First-principles data

Experiment gives AuAl2 (Fm-3m) a volume of 18.00 Å³/atom (diffraction). Calculations on purple plague (AuAl$_{2}$) with RPBE+D3 yield a V/N of 18.1 Å3/atom.
Calculations on B2 ruthenium monosilicide with DFT-PBEsol yield a V/N of 12.3 Å3/atom.
Calculations on BAlN2 [P-4m2] with DFT-PBE yield a V/N of 8.2 Å3/atom.
Calculations on LaRu$_{2}$P$_{2}$ [#139] with DFT-r2SCAN yield a V/N of 17.8 Å3/atom.
Calculations on WTaGe$_{2}$Si$_{2}$ [#99] with DFT (LDA) yield a V/N of 14.4 Å3/atom.
Measurements on Ba (Im-3m) at ambient pressure find a volume of 62.50 Å³/atom (5 K, diffraction). Calculations on Ba [Im-3m] (at 3 GPa) with DFT-PBEsol yield a V/N of 46.0 Å3/atom.
Calculations on ScCu2Al [Fm-3m] with DFT (LDA) yield a V/N of 13.9 Å3/atom.
With DFT-PBE, we obtain for LiCa$_{3}$ [#221] a V/N of 37.6 Å3/atom.
With DFT-PBEsol, we obtain for antiperovskite Ti$_{3}$InC a V/N of 14.8 Å3/atom.
With DFT (LDA), we obtain for NbTiMo$_{2}$ [#65] a V/N of 15.4 Å3/atom.
As measured, ScAuGe (P63mc) has a volume of 18.34 Å³/atom (diffraction). With PET-OMat-S+D3(BJ) (machine-learned potential), we obtain for ScAuGe [F-43m] a V/N of 20.0 Å3/atom.
Calculations on InB$_{3}$N$_{4}$ [#215] with DFT-r2SCAN yield a V/N of 8.1 Å3/atom.
In the lab, CuAl (C2/m) shows a volume of 14.03 Å³/atom (diffraction). Calculations on CuAl [#59] with MACE-MPA-0 (machine-learned potential) yield a V/N of 13.6 Å3/atom.
Experimentally, unstrained V (Im-3m) has a volume of 13.86 Å³/atom (diffraction). With MEAM (force field), we obtain for body-centered cubic vanadium (ε$_{biax}$ = -0.5% in the (001) plane) a V/N of 13.9 Å3/atom.
When unstrained Sn (Fd-3m) is measured, the volume is 34.19 Å³/atom (diffraction). With PET-OMat-S (machine-learned potential), we obtain for α-tin (ε$_{biax}$ = -0.8% in the (110) plane) a V/N of 36.4 Å3/atom.
With DFT-PBE, we obtain for MgCNi3 [Pm-3m] a V/N of 11.2 Å3/atom.
With DFT (LDA), we obtain for ordered Hf$_{0.5}$Zr$_{0.5}$N [#123] a V/N of 11.3 Å3/atom.
Measurements on unstrained BAs (F-43m) find a volume of 13.63 Å³/atom (diffraction). Calculations on cubic BAs [F-43m] (-1.2% biaxial strain in the (111) plane) with PBE+D2 yield a V/N of 13.3 Å3/atom.
Measurements on CsTiBr3 (P63/mmc) find a volume of 32.27 Å³/atom (diffraction). With SevenNet-0 (machine-learned potential), we obtain for CsTiBr3 [P63/mmc] a V/N of 32.7 Å3/atom.
With DFT-PBEsol, we obtain for NbRu$_{3}$Al$_{2}$ [#164] a V/N of 14.0 Å3/atom.
Measurements on unstrained Pt2Si (I4/mmm) find a volume of 15.49 Å³/atom (diffraction). Calculations on Pt$_{2}$Si (diplatinum silicide) [#139] (ε$_{biax}$ = -3% in the (001) plane) with DFT-r2SCAN yield a V/N of 15.1 Å3/atom.
With LDA+SOC, we obtain for MgBeSe$_{2}$ [#156] a V/N of 20.8 Å3/atom.
When GaAs (F-43m) at ambient pressure is measured, the volume is 22.59 Å³/atom (diffraction). Calculations on zinc-blende GaAs [F-43m] (at 3 GPa) with Tersoff (force field) yield a V/N of 21.7 Å3/atom.
Calculations on LiMgRhSn [#216] with PET-OMAD-S (machine-learned potential) yield a V/N of 15.9 Å3/atom.
Calculations on RbBiS$_{2}$ [#166] with DFT-r2SCAN yield a V/N of 28.8 Å3/atom.
With DFT-PBEsol, we obtain for SiC$_{7}$ [#215] a V/N of 6.8 Å3/atom.
Calculations on Ti2RuCu [P4/mmm] with DFT-r2SCAN yield a V/N of 14.3 Å3/atom.
With AM05, we obtain for InGaP2 [R-3m] a V/N of 18.3 Å3/atom.
Experimentally, TaC (Fm-3m) has a volume of 11.04 Å³/atom (diffraction). Calculations on rock-salt TaC [Fm-3m] with DFT-r2SCAN yield a V/N of 11.1 Å3/atom.
When Sc (P63/mmc) is measured, the volume is 24.81 Å³/atom (diffraction). Calculations on α-scandium with DFT-PBE yield a V/N of 24.6 Å3/atom.
In experiments on unstrained PtSn2 (Fm-3m), the volume is 22.25 Å³/atom (diffraction). With DFT-PBEsol, we obtain for fluorite-type PtSn$_{2}$ [#225] ([111] axis strained uniaxially by -3%) a V/N of 22.2 Å3/atom.
In experiments on ScAuSn (F-43m) at ambient pressure, the volume is 22.04 Å³/atom (diffraction). With DFT-r2SCAN, we obtain for half-Heusler ScAuSn [F-43m] (at 1 GPa) a V/N of 22.3 Å3/atom.